Computed values

Task: estimate the CCSD(T)//PBE0-D3(BJ) result for the gas-phase reaction [SrI2]2 → 2 SrI2 (remark: not checked against measurements).
Answer: dissociation enthalpy at 298 K 220.8 kJ/mol

Task: estimate the PBEsol + dilute-defect thermodynamics result for the Rh_i defect in RhSi (space group P213) (remark: not checked against measurements).
Answer: effective formation energy at low temperature (stoichiometric crystal) 4.50 eV

Task: estimate the r²SCAN+rVV10 result for a single Ru atom adsorbed on a pseudomorphic Co bilayer on Cu(111) (remark: this method missed its lab check on metal adatoms; the added element's arrangement is assumed).
Answer: adsorption energy from the free atom (negative if bound) -5.029 eV

Task: estimate the r2SCAN result for an In atom (bonded to 4 O and 1 H; to 5 O without the defect; 2.01 Å from the defect) at an O vacancy holding one H (charge +1; as H on metal; the missing O was bonded to 4 In; nearest metals In at 2.2 Å, In at 2.2 Å, In at 2.5 Å, In at 3.1 Å and Zn at 3.4 Å) in amorphous oxide with a metal composition of In:Ga:Zn = 10:1:1 (remark: not checked against measurements; a learned potential made the glass; without the cell's charged background, about 0.2 eV higher per unit of positive charge; with the core hole its sign may differ).
Answer: initial-state In 1s binding-energy shift (relative to its element's mean in the defect-free film) 0.20 eV and initial-state In 1s binding-energy shift (relative to the same atom without the defect) 0.40 eV

Q: What does transition-state theory on r²SCAN+rVV10 give for RuO4 adsorbed on a full inhibitor layer of hexafluoroacetylacetone (enol) (bound by Hhfac → C5HO2F6* + ½ H2; 2.5 per nm²), less one molecule per cell, on pristine Ru(0001) (1.57 nm² cell) (remark: not checked against measurements; with estimated vibrations)?
A: The Arrhenius activation energy of molecular desorption (250 °C) is 4.64 eV, the log10 of the prefactor of molecular desorption in s⁻¹ (250 °C) is 17.7, the log10 of the rate constant of molecular desorption in s⁻¹ (150 °C) is -37.6, the log10 of the rate constant of molecular desorption in s⁻¹ (250 °C) is -27.0 and the log10 of the rate constant of molecular desorption in s⁻¹ (350 °C) is -19.8.

Q: What does r²SCAN + transition-state theory give for H interstitial in amorphous In-Ga-Zn-O (In:Ga:Zn = 1:2:1) (mean over sites) (remark: a learned potential made the glass; not checked against measurements)?
A: The log10 of the lowest-barrier hop's rate per second (charge +1, the proton moves to another O, at 100 °C) is 3.8, the log10 of the lowest-barrier hop's rate per second (charge +1, the proton moves to another O, at 250 °C) is 6.4 and the log10 of the lowest-barrier hop's rate per second (charge +1, the proton moves to another O, at 400 °C) is 7.7.

Q: What does ωB97X-D3(BJ) give for gaseous LaF2⁻ (singlet, anion of: lanthanum difluoride) (remark: the ion may have a lower form)?
A: The Hirshfeld charge on the La atom is -0.16 e and the Hirshfeld charge on each F atom is -0.42 e.

Task: estimate the r2SCAN result for the recoil ejection of SiBr from the surface of H-passivated Si(111) (one H per top-layer Si) after substitution of Br for H at 5.2 nm⁻² (kick along the outward normal to the group SiBr as a whole, which has 3 Si-Si bonds to the surface and whose Si lies 2.23 Å below the highest atom, 1.15 nm² cell at 0 K) (remark: Bader's method divides the host's own bonds unreliably).
Answer: Bader charge of the kicked Si (before the kick) 0.55 e and mean Bader charge of the Si bonded to it (before the kick) 0.00 e

Task: estimate the r²SCAN on r²SCAN+rVV10 geometries result for one H2O molecule in a-SiO_x with x = 1.75 (simulation cell: Si40O70) (at one cell's lowest site, centred 2.71 Å from the nearest atom of the undisturbed glass, closest contact H to O 1.90 Å) (remark: not checked against measurements; the glass is a bond-switching model).
Answer: solution energy (from the free gas, negative if bound) -0.44 eV

Q: What does rev-vdW-DF2 give for CH3C adsorbed on Ir(211) (1.09 nm² cell)?
A: The work function (8.2 per nm²) is 3.41 eV, the mean Bader charge per adsorbate (8.2 per nm²) is -0.27 e, the work function (9.1 per nm²) is 3.30 eV, the mean Bader charge per adsorbate (9.1 per nm²) is -0.27 e, the work function (11.0 per nm²) is 3.00 eV and the mean Bader charge per adsorbate (11.0 per nm²) is -0.27 e.

Task: estimate the transition-state theory on optB88-vdW//r²SCAN+rVV10 result for the reaction [C4H8O]H* + MoO2Cl2 → [C4H8O]MoO2Cl* + HCl at a full inhibitor layer of butanal (bound by butanal + H* → C4H9O*; 3.0 per nm²) on hydroxylated m-ZrO2(-111) with 4.5 bridging OH/nm² (1.33 nm² cell, gas at 10 Pa) (remark: not checked against measurements; with estimated vibrations).
Answer: log10 of the net rate per site in s⁻¹, ignoring competing reactions (250 °C) 4.2, log10 of the net rate per site in s⁻¹, ignoring competing reactions (400 °C) 4.2 and log10 of the net rate per site in s⁻¹, ignoring competing reactions (550 °C) 4.1

Q: What does B2GP-PLYP-D3(BJ)//ωB97X-D3(BJ) give for the gas-phase dissociative ionization e⁻ + AsCl2Br → AsClBr⁺ + Cl + 2 e⁻ (remark: not checked against measurements)?
A: The thermochemical threshold energy at 0 K is 11.55 eV.

Q: What does ωB97M-V//ωB97X-D3(BJ) give for the gas-phase dissociation YMe3 → YMe2 + CH3 (remark: not checked against measurements)?
A: The bond dissociation energy at 0 K is 2.88 eV.

Task: estimate the binary-encounter-Bethe (BEB) theory on Hartree-Fock orbitals with an ωB97M-V threshold result for gaseous SiHCl (name: chlorosilylene).
Answer: peak total electron-impact ionization cross section 7.20 Å²

Task: estimate the ωB97X-D3(BJ) result for gaseous ZnCl(OAc)⁺ (doublet, rearranged, cation of: (acetato)chlorozinc).
Answer: Zn-Cl distance 2.045 Å and shortest Zn-O distance 1.875 Å

Task: estimate the r²SCAN on r²SCAN+rVV10 geometries result for a surface N atom (bonded to Si, and to Mo of the adsorbate; accepting an H bond from N; 0.1 Å below the adsorbate-free surface's top heavy atom) beside the adsorbed product of the step N-H* + MoF6 → N-MoF5* + HF on β-Si3N4 (0001) with surface densities of 6.0 nm⁻² for NH2 and 6.0 nm⁻² for NH (coverage 0.67 per nm²) (remark: the product may have lower forms).
Answer: Bader charge of N (ground state) -1.47 e

Task: estimate the rev-vdW-DF2 result for a (10-12)-oriented VSi2 surface (space group P6222) (outer planes as cut: VSi/V/VSi/Si at depths of 0.0/0.4/0.8/1.2 Å) (remark: not checked against measurements).
Answer: work function 4.2 eV
As measured, VSi2 (P6422) has a work function of 4.63 eV (photoemission in ultrahigh vacuum).

Q: What does HSE06 + Boltzmann transport with a constant mean free path give for WPt2 (space group Immm) (r2SCAN structure, axes a < b < c) (remark: the same calculation in r2SCAN missed its lab check; so anisotropic that a polycrystal's value can lie far from the mean)?
A: The ordinary weak-field Hall coefficient at 295 K (negative if electron-like) (field along a) is 1.98 ×10⁻¹⁰ m³/C, the ordinary weak-field Hall coefficient at 295 K (negative if electron-like) (field along b) is 0.310 ×10⁻¹⁰ m³/C, the ordinary weak-field Hall coefficient at 295 K (negative if electron-like) (field along c) is 1.43 ×10⁻¹⁰ m³/C and the ordinary weak-field Hall coefficient at 295 K (negative if electron-like) (averaged over directions) is 1.24 ×10⁻¹⁰ m³/C.

Task: estimate the r²SCAN with semicore states result for an O atom (bonded to 2 In and 1 Ga at 1.83 to 2.22 Å) in amorphous oxide with a metal composition of In:Ga:Zn = 2:2:1 (defect-free, quenched sample 3) (remark: such values missed their lab check; a learned potential made the glass).
Answer: quadrupole coupling C_Q of ¹⁷O 3.87 MHz

Q: What does r²SCAN on r²SCAN+rVV10 geometries give for a surface Si atom (bonded to 4 O, and to O of the adsorbate; 1.0 Å below the adsorbate-free surface's top heavy atom; one of 2 alike) beside intact adsorbed Si(nPr)(OMe)3 on dried amorphous SiO2, with strained, exposed Si and 1.4 free OH per nm² (coverage 0.69 per nm²) (remark: one small patch, and a learned potential made the glass; the surface is metastable, as it has a lower form)?
A: The Bader charge of Si (ground state) is 3.23 e, the Bader charge of Si (with the core hole, counting its charge) is 3.36 e and the range of the initial-state Si 2p3/2 shifts over the like atoms (highest less lowest) is 0.13 eV.

Q: What does ωB97M-V/SMD//B3LYP-D4 give for the first transition state in the aqueous cleavage of the Si-O bond of Si(CH3)(OH)2-OSi(OH)3 (a cluster model of a low-k organosilicate) by H3PO4 (3 further explicit waters, etchant at 1 mol/L, associative path; at this point: Si-O forms)?
A: The Si-O Wiberg bond order (bond to the leaving group) is 0.66, the intrinsic atomic orbital charge on the central Si is 1.79 e, the intrinsic atomic orbital charge on the leaving O is -1.01 e and the Si-O Wiberg bond order (forming bond) is 0.24.

Q: What does HSE06 give for the Y_Si defect in zinc-blende Ge0.5Si0.5 (with the pure elements as reservoirs) (remark: not converged with the cell's size; a hybrid suits this metal reservoir poorly; not checked against measurements)?
A: The formation energy with Fermi level at valence band top (charge +1) is 1.71 eV and the formation energy with Fermi level at valence band top (charge 0) is 1.97 eV.

Task: estimate the HSE06 on r²SCAN geometries result for an O atom (bonded to 1 In, 1 Ga and 1 Zn; 3.29 Å from the defect) at an O vacancy (charge +2; the missing O was bonded to 2 In and 1 Zn; nearest metals Zn at 2.0 Å, In at 2.0 Å, In at 2.6 Å, Ga at 3.1 Å and Ga at 3.2 Å) in InGaZnO4 quenched into the amorphous state at 270 K ps⁻¹ (remark: such values missed their lab check; a learned potential made the glass).
Answer: quadrupole coupling C_Q of ¹⁷O 4.80 MHz

Task: estimate the HSE06 result for an O vacancy (charge +1; the missing O was bonded to 1 In and 3 Zn; nearest metals In at 1.7 Å, Zn at 2.2 Å, Zn at 2.4 Å, Zn at 2.9 Å and Zn at 3.3 Å) in a-InZnO (In:Zn = 1:1) (remark: not checked against measurements; a learned potential made the glass; it may ionize in a larger cell).
Answer: energy relative to the mean of the two neighbouring charge states (positive if this form is never stable) 0.40 eV